Computed values

| formula | space group | method | remark | energy of formation [eV per atom] | measured |
|---|---|---|---|---|---|
| Ni2InSn | Cmcm | MACE-MPA-0 (machine-learned potential) | - | -0.07 | - |
| orthorhombic Cs4Au2PAs | Amm2 | PET-MAD-S 1.6 (machine-learned potential) | - | -0.60 | - |
| tetragonal La3O4Br | P4/mmm | r²SCAN+D4 | doubtful: it includes the strain energy of another functional's geometry | -3.60 | - |
| trigonal YCu2As2 (yttrium copper arsenide) | P-3m1 | DFT-PBEsol | - | -0.63 | - |
| monoclinic SbTe2Se3 | Pm | r²SCAN-L | - | -0.03 | - |
| monoclinic Sn2GeSi | Cm | mBEEF | - | 0.33 | - |
| MgZn5O6 | P3m1 | DFT (r2SCAN) | - | -1.84 | - |
| Cu2GaBiO6 | R3 | hybrid DFT (HSE06) | - | -0.67 | - |
| cubic NiZnTe (nickel zinc telluride) | F-43m | WC | - | -0.22 | - |
| BaHgAsH | P4/nmm | PET-MAD-S 1.6 (machine-learned potential) | - | -0.58 | - |
| hexagonal intermetallic Cu6AuAl | P-6m2 | DFT (LDA) | doubtful: it includes the strain energy of another functional's geometry | -0.10 | - |
| monoclinic Sn2Sb2Te5 | Cm | r²SCAN+SOC | - | -0.15 | - |
| CaLaSi2 | Pmc21 | SOGGA | - | -0.69 | - |
| cubic InAlO3 (indium aluminum oxide) | Pm-3m | DFT (r2SCAN) | - | -2.08 | - |
| hexagonal YPtAs (yttrium platinum arsenide) | P63mc | MACE-MPA-0 (machine-learned potential) | - | -1.21 | - |
| monoclinic Ca2InSbO6 | C2/m | BLYP | doubtful: it includes the strain energy of another functional's geometry | -2.20 | - |
| monoclinic Zn4Se3Te | Cm | N12 | - | -0.56 | - |
| orthorhombic Y2MnRe3Al4C2 | Fmmm | r²SCAN+rVV10 | - | -0.33 | - |
| trigonal intermetallic MgLaPt2Al2 | P-3m1 | rev-vdW-DF2 | - | -0.93 | - |
| InAlNSb | R3m | DFT (r2SCAN) | - | -0.05 | - |
| NiAu3 | I4/mmm | vdW-DF-C09 | - | 0.12 | - |
| Cs2NaGaH6 | Fm-3m | DFT (LDA) | - | -0.30 | - |
| tetragonal KRbAl2O4 (potassium rubidium aluminum oxide) | I-4 | MACE-MPA-0 (machine-learned potential) | - | -2.68 | - |
| rhombohedral Ti2BTe | R-3m | DFT (r2SCAN) | - | -0.64 | - |
| orthorhombic Ba4In5GaSi2 (barium indium gallium silicide) | Imm2 | hybrid DFT (HSE06) | - | -0.44 | - |
| tetragonal AgBiOSe | P4/nmm | SevenNet-l3i5+D3(BJ) (machine-learned potential) | - | -0.70 | - |
| orthorhombic intermetallic NiCu | Pmma | DFT (r2SCAN) | - | 0.09 | - |
| monoclinic Ga2IBr3 | Cm | HSE06+D3(BJ) | - | -0.96 | - |
| orthorhombic PbO2 (lead dioxide) | Pnma | SevenNet-l3i5 (machine-learned potential) | - | -0.77 | PbO2 (PbO2-I, P42/mnm): formation enthalpy -274.5 kJ/mol, or -0.9483 eV/atom (powder, 298 K, reaction calorimetry) |
| Cs2Al2Sb2S | C2/m | DFT (LDA) | - | -0.73 | - |
| rhombohedral NbPdS2 (niobium palladium sulfide) | R-3m | AM05 | - | -0.73 | - |
| monoclinic CsRb3Pb4Br12 (cesium rubidium lead bromide) | Pm | DFT (r2SCAN) | - | -1.59 | - |